DFT results

formula & symmetry & case & experiment & functional & remark & result \\
\hline
Mg4AuCu & I422 & - & - & DFT (PBEsol) & - & lowest Γ-point phonon frequency excluding acoustic modes (imaginary reported as negative) 107.9 cm^-1 \\
VWIrPt & Pmmm & lattice fixed to that of VWIrNi & - & HSE06 hybrid DFT & - & DOS near EF (about ±0.2 eV) 0.329 states/eV per atom; mean magnitude of the group velocity on the Fermi surface 8.250 10⁵ m/s \\
CaTlSbBr2Cl4 & C2 & - & - & MACE-MPA-0 (machine-learned potential) & - & atomic volume 36.6 Å³ per atom \\
Cs2VI3F & Immm & +3% strain applied along the [010] axis & - & HSE06 hybrid DFT & - & lowest Γ-point phonon frequency excluding acoustic modes (imaginary reported as negative) -42.14 cm^-1 \\
CsCl2 & C2/m & - & - & DFT (PBEsol) & - & lowest Γ-point phonon frequency excluding acoustic modes (imaginary reported as negative) 20.26 cm^-1 \\
CdAs2 & I4_122 & -4.5% biaxial (110) strain at constant perpendicular cell length & - & DFT (PBEsol) & - & lowest Γ-point phonon frequency excluding acoustic modes (imaginary reported as negative) 37.89 cm^-1 \\
NbRuRhAl & I-4m2 & - & - & DFT-LDA & - & atomic volume 14.2 Å³ per atom \\
PtCoSi & F-43m & lattice fixed to that of PtPdSi & - & DFT (PBEsol) & - & DOS near EF (about ±0.2 eV) 0.660 states/eV per atom; mean magnitude of the group velocity on the Fermi surface 4.598 10⁵ m/s; highest spin moment of any atom 0.000 μB; Drude plasma energy ħω_p averaged over directions 5.353 eV; bulk resistivity × MFP, directional mean 9.431 10⁻¹⁶ Ω m² \\
ordered ThSi0.25Ge0.75Se & C2/m & - & - & MACE-MPA-0 (machine-learned potential) & doubtful: the cell and its end members may not have kept one structure & mixing energy relative to ThSiSe and ThGeSe in the I4/mmm structure -1.594 meV atom⁻¹ \\
MgAuZn & Pm & - & - & DFT (PBEsol) & - & electron-phonon resistivity at 300 K 8.2 μΩ-cm \\
FeCo3Ni2 & P2/m & - & - & r2SCAN meta-GGA & - & lowest Γ-point phonon frequency excluding acoustic modes (imaginary reported as negative) 75.16 cm^-1 \\
Ba4Ga4Al3Si & I-42m & - & - & MS0 & doubtful: it includes the strain energy of another functional's geometry & formation energy -0.36 eV/atom \\
D022 TaPt3 & I4/mmm & - & - & PET-MAD-S 1.6 (machine-learned potential) & - & C44 128.8 GPa; polycrystalline Poisson's ratio ν (Hill average) 0.291; longitudinal sound speed in the polycrystalline material 4.245 km s⁻¹; isotropic aggregate VS 2.305 km s⁻¹; elastic-constant Debye temperature TD 306.3 K \\
CuCrO2 & Cmcm & at 4.5 GPa & - & DFT (PBEsol) & - & magnetic moment per atom 0.00 μB per atom \\
3R-WS2 & - & -1.6% strain applied along the [1-100] axis & unstrained WS2 (R3m): volume = 17.74 Å³/atom (diffraction) & optB88-vdW & - & atomic volume 18.1 Å³ per atom \\
Ni2As & P4/nmm & lattice fixed to that of Cu2As & - & HSE06 hybrid DFT & - & DOS near EF (about ±0.2 eV) 0.671 states/eV per atom \\
W3Al & Pm-3n & - & - & rSCAN & - & formation energy -0.10 eV/atom \\
Ti3VC2Sn2 & P3m1 & - & - & DFT (PBEsol) & - & electron-phonon resistivity at 300 K 22.6 μΩ-cm \\
TaW2MoP4 & P-6m2 & - & - & DFT (PBEsol) & - & C33 502.3 GPa; C44 199.0 GPa; polycrystalline Poisson's ratio ν (Hill average) 0.252; longitudinal sound speed in the polycrystalline material 6.277 km s⁻¹; isotropic aggregate VS 3.616 km s⁻¹; elastic-constant Debye temperature TD 490.2 K \\
MgNi2P2 & I4/mmm & - & - & PET-OMat-S (machine-learned potential) & - & C44 39.89 GPa; polycrystalline Poisson's ratio ν (Hill average) 0.362; longitudinal sound speed in the polycrystalline material 6.120 km s⁻¹; isotropic aggregate VS 2.845 km s⁻¹; elastic-constant Debye temperature TD 401.6 K \\
IrAlCu6 & P4/mmm & - & - & HSE06 hybrid DFT & - & DOS near EF (about ±0.2 eV) 0.214 states/eV per atom \\
MgCuGa & P-62m & - & - & HSE06 hybrid DFT & - & bulk modulus 73 GPa \\
PdNi5 & Cmmm & - & - & DFT-LDA & - & magnetic moment per atom 0.57 μB per atom \\
Rh2Cu & I4/mmm & - & - & DFT (PBEsol) & - & basal-plane ρλ 5.030 10⁻¹⁶ Ω m²; ρ0λ along c 5.357 10⁻¹⁶ Ω m² \\
CaPb2SnTe4 & P4/mmm & - & - & r2SCAN meta-GGA & - & ρ 6.640 g/cm³; mean nearest-neighbour distance 3.228 Å; lattice parameter a 4.566 Å; cell parameter along the c axis 13.00 Å; mean bond length between the Ca site and its 6 nearest neighbours 3.237 Å \\
RhCdIn & Imma & - & - & r2SCAN meta-GGA & doubtful: the reference from which the result counts may be unsound & mixing energy relative to RhIn2 and RhCd2 in the I4/mcm structure -59.59 meV atom⁻¹ \\
Fr2CuCl5 & P4/mmm & - & - & DFT (PBEsol) & - & formation energy -1.23 eV/atom \\
Ga5P2As2Sb & R3m & +0.5% biaxial strain in the (10-10) plane & - & r2SCAN meta-GGA & - & strain perpendicular to the (10-10) plane -0.273 % \\
MgBi4O8 & P-1 & +2% biaxial (001) strain at constant perpendicular cell length & - & HSE06 hybrid DFT & - & calculated bandgap 1.95 eV \\
fluorite-type PtAl2 & - & - & - & r2SCAN meta-GGA & - & DOS near EF (about ±0.2 eV) 0.379 states/eV per atom; mean magnitude of the group velocity on the Fermi surface 10.34 10⁵ m/s \\
Cs3LiBr4 & Pm-3m & - & - & DFT (PBEsol) & - & formation energy -1.69 eV/atom \\
ordered Mg0.4Cd0.6S & Imm2 & biaxially strained by +1% in the (100) plane & - & r2SCAN meta-GGA & - & total energy per atom referenced to zero strain 1.421 meV atom⁻¹; average in-plane stress (tensile positive) 0.938 GPa \\